DFT results

## zincblende aluminium phosphide (space group F4̄3m)
WC results
calculated band gap: 1.46 eV
measured: band gap 2.5 eV (4 K, excitonic edge of the indirect gap)

## ZnO (space group F-43m), +3% biaxial strain in the (111) plane, other dimensions held
HSE06@PBE results
calculated band gap: 2.27 eV
measured: unstrained ZnO (zinc blende, F-43m): band gap 3.27 eV

## AlBNP (space group P3m1)
GW (G₀W₀@PBE) results
calculated band gap: 2.11 eV

## antifluorite disodium sulfide (space group Fm3̄m)
GW (G₀W₀@PBEsol) results
calculated band gap: 4.21 eV

## AlB₂N₂P (space group I4̄m2), [100] axis strained uniaxially by -1.2%
HSE06@PBE results
calculated band gap: 1.81 eV

## CCdSe₃ (space group R3̄c)
r2SCAN meta-GGA results
calculated band gap: 0.54 eV

## KO₂Sc (space group R3̄m)
DFT (PBEsol) results
calculated band gap: 3.59 eV

## hexagonal gallium(III) nitride
PBE0 results
calculated band gap: 3.81 eV
measured: band gap 3.39 eV (wurtzite, 298 K)